Within hybrid DFT (HSE06), Sr2BiAsO2Te3 (space group Cm) is found to have a calculated smallest direct gap of 1.540 eV.

Within OFR2, Ca4PS2Cl (space group I4/mmm) is found to have a calculated smallest direct gap of 1.577 eV.

C6H3Cl3 (space group C2/c) (at 2 GPa) was studied in HSEsol, where its calculated smallest direct gap equals 4.373 eV and its hole mass (harmonic mean over directions) equals 1.514 m_e.

AgCuAl2S4 (space group I-42m) (+1.5% isotropic strain within the (001) plane) was studied in WC, where its calculated smallest direct gap equals 1.157 eV.

Within GW (G0W0@HSE06), ZnTe (space group P6422) (-2% isotropic strain within the (10-10) plane) is found to have a calculated smallest direct gap of 1.500 eV. In the lab, unstrained ZnTe (F-43m) shows a band gap of 2.26 eV.

AlGa3O6 (space group R3) (+1% biaxial strain in the (0001) plane) was studied in DFT (LDA), where its calculated smallest direct gap equals 3.362 eV. As measured, Al0.5Ga1.5O3 (alloy, monoclinic beta, C2/m) has a band gap of 5.15 eV (film, XPS energy loss onset).

Ag4Hg2Si2SeSTe6 (space group P1) was studied in hybrid DFT (HSE06), where its calculated smallest direct gap equals 0.645 eV.

Y2O2Te (space group I4/mmm) was studied in hybrid DFT (HSE06), where its calculated smallest direct gap equals 3.104 eV.

Lu2C2N4O (space group C2/c) (-1% isotropic strain within the (001) plane) was studied in HLE16, where its calculated smallest direct gap equals 4.530 eV.

Within hybrid DFT (HSE06), CaCuSbTe3 (space group P21/m) is found to have a calculated smallest direct gap of 1.188 eV.

tetragonal CaTiO3 (uniaxially strained by +0.75% along [110]) was studied in GW (G0W0@HSE06), where its calculated smallest direct gap equals 4.373 eV. When unstrained CaTiO3 (orthorhombic perovskite, Pnma) is measured, the smallest direct gap is 3.5 eV (Gamma-Gamma, approximate).

thortveitite-type In2Si2O7 (at 10 GPa) was studied in LC-ωPBE, where its calculated smallest direct gap equals 10.67 eV and its median energy of the optical transitions equals 19.57 eV.

Within HSE03, CN (space group Pnnm) is found to have a calculated smallest direct gap of 5.843 eV.

Within QSGW, BaLiBi (space group P63/mmc) is found to have a calculated smallest direct gap of 1.192 eV.

SnCl3Br (space group Pmn21) (at 0.5 GPa) was studied in rev-vdW-DF2, where its calculated smallest direct gap equals 2.492 eV.

tetragonal CHN (space group I4mm) (at 3 GPa) was studied in r²SCAN+rVV10, where its calculated smallest direct gap equals 6.231 eV.

Within hybrid DFT (HSE06), Cu2Cr2O7 (space group C2/m) is found to have a calculated smallest direct gap of 0.611 eV.

Within DD-r²SCANH, C4H6O2S2 (space group P-1) (at 6 GPa) is found to have a calculated smallest direct gap of 4.817 eV.

Mg3GeS2Se2 (space group Cmmm) was studied in DFT (PBEsol), where its calculated smallest direct gap equals 1.850 eV.

ilmenite-type MgGeO3 (space group R-3) was studied in optPBE-vdW, where its calculated smallest direct gap equals 3.817 eV. As measured, MgGeO3 (Pbca) has an optical gap of 5.68 eV (polycrystal, 295 K, diffuse reflectance).

Cs2InBiI6 (space group R3) (keeping the Rb2InBiI6 lattice) was studied in hybrid DFT (HSE06), where its calculated smallest direct gap equals 1.151 eV.

Within DFT (PBEsol), In2AlSb3 (space group Cm) is found to have a calculated smallest direct gap of 0.205 eV.

Within hybrid DFT (HSE06), GaY3N4 (space group C2/m) is found to have a calculated smallest direct gap of 2.339 eV.

ordered AlSb0.25As0.75 (space group Amm2) was studied in WC, where its calculated smallest direct gap equals 0.661 eV.

Rb2GeSb2 (space group Ibam) was studied in hybrid DFT (HSE06), where its calculated smallest direct gap equals 1.158 eV, its shear modulus (Hill average) equals 7.43 GPa, its Young's modulus (Hill average) equals 19.24 GPa, its Poisson's ratio (Hill average) equals 0.295, its longitudinal speed of sound in a polycrystal equals 2.538 km/s and its transverse speed of sound in a polycrystal equals 1.369 km/s.

HfOI2 (space group R3m) was studied in HSE06+D3, where its calculated smallest direct gap equals 1.905 eV and its median energy of the optical transitions equals 6.454 eV.

Within PBEsol+D3(BJ), ordered Mg0.5Zn0.5S (space group P3m1) is found to have a calculated smallest direct gap of 2.494 eV.

Pb2Sb2S3Po2 (space group P-3m1) was studied in MS0 (remark: doubtful: the gap is so narrow that the bands may be crossed or inverted), where its calculated smallest direct gap equals 0.086 eV.

CaMg3Ti4N8 (space group P1) was studied in hybrid DFT (HSE06), where its calculated smallest direct gap equals 3.779 eV.

Cs2KRhF6 (space group Fm-3m) was studied in hybrid DFT (HSE06), where its calculated smallest direct gap equals 4.661 eV.

Within GW (G0W0@HSE06), In3Al3Sb2As4 (space group P3m1) is found to have a calculated smallest direct gap of 1.101 eV and a median energy of the optical transitions of 4.646 eV.

Au3Bi3Te5Se (space group Cm) (keeping the In3Bi3Te5Se lattice) was studied in HISS, where its calculated smallest direct gap equals 1.494 eV.